At the GGA-PBEsol level, Ni2AsBr (P-4m2, #115) (uniaxial [100] strain of +1.2%) shows a lattice constant c of 6.662 Å, a density of 6.296 g/cm³, a mean distance to the nearest neighbour of 2.300 Å, a shortest distance from Ni to its first shell of neighbours of 2.260 Å, a longest distance from Ni to its first shell of neighbours of 2.417 Å and a mean transverse strain of -0.274 %.
At the GGA-PBE level, bcc Fe (Im-3m, #229) (at 2 gigapascals) shows an elastic Debye temperature of 487.0 K. In the lab, Fe (Im-3m) at ambient pressure shows a Debye temperature of 467 K (bulk Fe, approximate value).
According to GGA-PBE, lead tantalum niobium oxide (PbTaNb2O6) (Amm2, #38) (remark: doubtful) has a density of states within about 0.2 eV of the Fermi level of 0.333 states/eV per atom.
According to GGA-PBEsol, Ag2CuAl (Pmm2) has a bulk modulus of 127 GPa.
According to PET-MAD-S 1.6+D3(BJ) (machine-learned potential), In2PAs (P-4m2) (+1.2% biaxial strain in the (001) plane) has an energy relative to the unstrained cell of 1.717 meV/atom and a mean in-plane stress, positive in tension of 0.853 GPa.
According to r²SCAN, HfSiO4 (P2, #3) (uniaxial [010] strain of -2.25%) has a lattice constant a of 5.758 Å, a lattice constant b of 6.017 Å, a lattice constant c of 9.547 Å, a density of 4.077 g/cm³, a mean distance to the nearest neighbour of 1.700 Å and a shortest distance from Si to its first shell of neighbours of 1.614 Å. Experiment gives unstrained HfSiO4 (hafnon, zircon type, I41/amd) a density of 6.976 g/cm³ (from X-ray cell).
According to GGA-PBE, strontium tungsten iron oxide (Sr4WFe3O12) (P4/mmm, #123) has a magnetic moment of 0.5 μB/atom.
According to GGA-PBEsol, Mg2GeO2S2 (Cm) has a formation energy of -1.6 eV/atom.
At the PBE0@PBE level, h-BN (P63/mmc) (-1% uniaxial strain along [11-20]) (remark: doubtful: the step to a band edge, which was taken from another method's bands, may not hold here) shows a calculated smallest direct gap of 5.582 eV. As measured, BN (hexagonal (h-BN), P63/mmc) has a smallest direct gap of 6.45 eV (film, doped, 300 K, photocurrent excitation spectroscopy).
At the WC level, intermetallic Ag3Al5 (P4/mmm, #123) shows a density of states within about 0.2 eV of the Fermi level of 0.336 states/eV per atom.
According to TPSS, PtCu5 (C2/m) (-0.5% uniaxial strain along [001]) has a calculated band gap of 0.0 eV.
At the HSE level, molybdenum tin selenide (MoSn2Se6) (C2/m, #12) (cell parameters taken from MoSn2S6) shows a largest spin moment on one atom of 1.659 μB.